## Hf2 N2 O1 in Cm
PET-OMAD-S (machine-learned potential) results
volume: 11.7 Å^3/atom

## Mo2 Se8 Ta1 W1 in P3m1, ε_biax = -1% in the (0001) plane
PBE+D3(BJ) results
volume: 19.8 Å^3/atom

## O4 Pb1 Sn3 in Cm, pressurized to 2 GPa
rev-vdW-DF2 results
volume: 17.1 Å^3/atom

## columbite-type SnO2
PET-MAD-S 1.6 (machine-learned potential) results
volume: 11.9 Å^3/atom
expt.: SnO2 (P42/mnm): volume = 11.91 Å³/atom (diffraction)

## hcp Pt, ε_biax = +3% in the (0001) plane
MACE-MPA-0 (machine-learned potential) results
volume: 16.3 Å^3/atom
expt.: unstrained Pt (Fm-3m): volume = 15.09 Å³/atom (diffraction)

## 15R-SiC, ε_biax = +1.2% in the (0001) plane
GFN1-xTB (tight binding) results
volume: 11.5 Å^3/atom
expt.: unstrained SiC (P3m1): volume = 10.34 Å³/atom (diffraction)

## Al1 P1 in P6_3/mmc
optB88-vdW results
volume: 25.8 Å^3/atom

## BaPd2CSe in P4mm, +2% biaxial strain in the (100) plane
DFT (LDA) results
volume: 18.7 Å^3/atom